monoclinic Ta₂Te₃ (#12); rev-vdW-DF2; E_f -0.3 eV atom⁻¹
Sb2AsI9Br6Cl18 (P-1); rev-vdW-DF2; computed energy gap 0.4 eV
hexagonal tungsten carbide (WC) (#194), no spin; r²SCAN; E_f 0.1 eV atom⁻¹; vs experiment: WC (P-6m2): formation enthalpy = -40.1 kJ/mol (at 298 K, by combustion calorimetry)
Hf11Nb5N16 (I4mm), neutral N vacancy; GGA-PBEsol; ΔM_tot per vacancy 0.00 μ_B
rhombohedral cadmium hafnate (CdHfO₃) (#148); HSE06+D3; computed energy gap 4.7 eV
orthorhombic La₃PaO₇ (#63); HSE; computed energy gap 4.6 eV
(213̄1) rhombohedral Pd₇InBi₁₃ surface (#146); r²SCAN; DFT-r2SCAN COOH adsorption energy -0.44 eV; DFT-r2SCAN HCOO adsorption energy -1.33 eV; r2SCAN adsorption energy difference (COOH minus HCOO) 0.89 eV
rhombohedral NaMoAs (#148); a learned potential, on a structure that the potential relaxed and DFT didn't; mean atomic volume of the structure optimised with a machine-learned potential and not with DFT 20.89 Å³ per atom; MLFF formation energy E_form of the MLFF-optimised structure without DFT re-optimisation -0.318 eV atom⁻¹; energy relative to competing phases from a machine-learning potential, on a geometry optimized with the potential but not with DFT 67 meV atom⁻¹
cubic Hf₂C (#227), isolated O solute atom; r²SCAN; C-site substitutional solution enthalpy of O -5.27 eV; C-site substitutional solution enthalpy of O at solute saturation 0.78 eV; O_C defect relaxation volume ΔV_rel -2.8 Å^3
rhombohedral Zr₄V₂W₃Re₃ (#166); r²SCAN; density 12.43 g/cm3; energy above the lowest-energy combination of other phases 25 meV atom⁻¹; E_coh 6.85 eV atom⁻¹; N(EF) 0.49 per eV per atom
Ni2SnGe (Pmmn); r²SCAN; E_f -0.2 eV atom⁻¹
tetragonal CsV₁₄S₄ (#123); r²SCAN (remark: the magnetic order is undecided); net spin moment 0.0 Bohr magnetons per atom